We ran DFT-PBE on TiPtSiGe [Pmc21] (+4.5% biaxial strain in the (001) plane) and found that its mean atomic volume is 16.9 Å³/atom.
When Y2InGaO6 [P-3m1] is calculated with MACE-MPA-0 (machine-learned potential), the formation energy per atom is -2.45 eV per atom.
When B2 ScPd is calculated with DFT-PBE, the mean atomic volume is 18.2 Å³/atom. When it is measured, the volume is 17.69 Å³/atom (diffraction).
We ran DFT-PBE on TiCuAl2 [R3m] (remark: doubtful) and found that its average Fermi velocity is 3.116 10⁵ m/s.
We ran DFT-PBE on rutile HfO2 [P42/mnm] (-1.5% biaxial strain in the (001) plane) (remark: without LO-TO splitting) and found that its maximum zone-center phonon frequency (no LO-TO splitting) is 798 1/cm. Measurements on unstrained HfO2 (P21/c) find a highest zone-centre phonon of 773 cm⁻¹ (Raman scattering).
We ran DFT-PBE on ordered MgS0.875Se0.125 [P3m1] (+1% [0001] uniaxial strain, lateral dimensions fixed) and found that its orientationally averaged effective hole mass (harmonic average) is 0.674 m_e.
We ran revPBE on PdNiSi2 [P2_1/m] and found that its theoretical E_g is 0.00 eV.
We ran GFN1-xTB (tight binding) on Si and found that its isotropic shear modulus μ (Hill approximation) is 46.97 GPa, its Hill-averaged Young's modulus is 118.8 GPa, its stiffness matrix element C11 is 129.3 GPa, its stiffness matrix element C12 is 61.36 GPa, its stiffness matrix element C44 is 58.38 GPa and its Poisson's ratio (Voigt–Reuss–Hill average) is 0.264. In the lab, it shows a shear modulus of 68.1 GPa (isotropic-solid value), a Young's modulus of 170 GPa, a C11 of 165.7 GPa (diamond cubic, single crystal, 300 K, picosecond acoustics phonon imaging), a C12 of 64.4 GPa (single crystal), a C44 of 79.6 GPa (cubic, single crystal, 298 K) and a Poisson's ratio of 0.28 (diamond cubic, 300 K, (100) orientation).
We ran MACE-MPA-0 (machine-learned potential) on AuBi4 [P4/nbm] and found that its frequency of the lowest Γ-point optical mode (negative values denote imaginary frequencies) is 12.27 1/cm.
When MgAg2SiS4 [I-4] is calculated with DFT (LDA), the average electron effective mass is 0.21 m_e.
We ran DFT-PBEsol on CuAlTi2O6 [R3] and found that its mean atomic volume is 9.7 Å³/atom.
We ran DFT-PBE on MnS [P6_3/mmc] (under +3.38% shear between [1-100] and [0001]) and found that its magnetization M is 0.00 Bohr magnetons per atom.
When hexagonal La2O3 (-3% (0001) biaxial strain) is calculated with DFT-PBEsol (remark: without LO-TO splitting), the maximum zone-center phonon frequency (no LO-TO splitting) is 446 1/cm. When unstrained La2O3 (P-3m1) is measured, the highest zone-centre phonon is 408 cm⁻¹ (single crystal, Raman spectroscopy).
When w-BN [P63mc] (+1.2% uniaxial strain along [1-100]) is calculated with DFT (LDA), the orientationally averaged effective hole mass (harmonic average) is 0.695 m_e, the strain-induced change in total energy is 2.509 meV atom⁻¹ and the uniaxial stress σ (positive in tension) is 11.41 GPa.
We ran r2SCAN+D4 on LuS2 [P4/nmm] (remark: doubtful: it includes the strain energy of another functional's geometry) and found that its formation energy per atom is -1.92 eV per atom.
We ran DFT-r2SCAN on ordered InP0.25Sb0.75 [P3m1] (+1.6% biaxial (0001) strain at constant perpendicular cell length) and found that its theoretical E_g is 0.00 eV.
We ran SevenNet-l3i5 (machine-learned potential) on Ti4NbN5 [C2/m] and found that its frequency of the lowest Γ-point optical mode (negative values denote imaginary frequencies) is 131.2 1/cm.
We ran DFT-PBEsol on CoPdPt2Ge2Si2 [I4mm] (+0.5% (001) biaxial strain) and found that its mean atomic volume is 14.2 Å³/atom.
When InHF2 [P4/mmm] is calculated with GW (G0W0 from PBE), the theoretical smallest direct gap is 4.847 eV.
When YGa2AlN4 [Pm] is calculated with DFT-PBEsol, the formation energy per atom is -0.97 eV per atom.
We ran DFT-PBEsol on Ti4MoN5 [R-3m] ([0001] axis strained uniaxially by +1.5%) and found that its cell parameter a is 2.956 angstrom, its unit-cell edge length c is 37.51 angstrom, its theoretical density is 6.276 g/cc, its mean nearest-neighbour (NN) spacing is 2.105 angstrom, its shortest bond length from N to its first coordination sphere is 2.087 angstrom and its maximum first-shell N–neighbour separation r_max is 2.171 angstrom.
When Fe2Co4InSi [R-3m] is calculated with DFT-PBE, the density of states N(E) averaged over approximately E_F ± 0.2 eV is 0.417 states/eV per atom, the spin polarisation of the electronic states near the Fermi level is -13.87 % and the largest local spin magnetic moment μ_spin is 2.962 μ_B.
We ran DFT-PBE on perovskite YCrO3 (-1.5% (001) biaxial strain) (remark: not the ground state) and found that its largest local spin magnetic moment μ_spin is 2.749 μ_B, its strain-induced change in total energy is 5.335 meV atom⁻¹ and its direction-averaged in-plane stress σ_ip (positive for tension) is -4.956 GPa. In the lab, unstrained YCrO3 (Pnma) shows an ordered moment of 2.96 μB (for Cr, 4.2 K).
We ran AM05 on spinel Mg2GeO4 (+2% (110) biaxial strain) (remark: doubtful) and found that its orientationally averaged effective hole mass (harmonic average) is 0.932 m_e.
When Ga8P3As5 [P2] (-2.25% uniaxial strain along [100], other dimensions held) is calculated with HSE06@PBE, the theoretical smallest direct gap is 1.832 eV.
When ordered Ge0.5Sn0.5S2 [I-4] is calculated with DFT (LDA) (remark: doubtful: it relaxed to a cell whose proportions differ from the given one's by over 8%), the theoretical smallest direct gap is 1.740 eV.
We ran MACE-MPA-0 (machine-learned potential) on Mn2PtPd3Ni6 [Pmm2] and found that its bulk modulus B is 174 GPa.
When W2Ta3 [Fmmm] (-3% uniaxial strain along [100]) is calculated with DFT-r2SCAN, the maximum first-shell W–neighbour separation r_max is 3.267 angstrom and the mean lateral strain ε_lat is 1.122 %.
We ran PBE+D3 on an atomically thin sheet of Bi2Te2Se (strained +1.5% along both in-plane axes) and found that its average electron effective mass is 0.09 m_e.
When tetragonal PbTiO3 (+2% biaxial (001) strain at constant perpendicular cell length) is calculated with DFT-PBE, the mean nearest-neighbour (NN) spacing is 2.001 angstrom, the shortest bond length from Ti to its first coordination sphere is 1.733 angstrom and the maximum first-shell Ti–neighbour separation r_max is 1.733 angstrom.
We ran GFN1-xTB (tight binding) on Ga6N5P [Cm] (+3% (001) biaxial strain) and found that its mean atomic volume is 15.1 Å³/atom.
We ran DFT-PBE on Ni [Fm-3m] and found that its bulk modulus B is 195 GPa. When it is measured, the bulk modulus is 183 GPa (polycrystal, 293 K).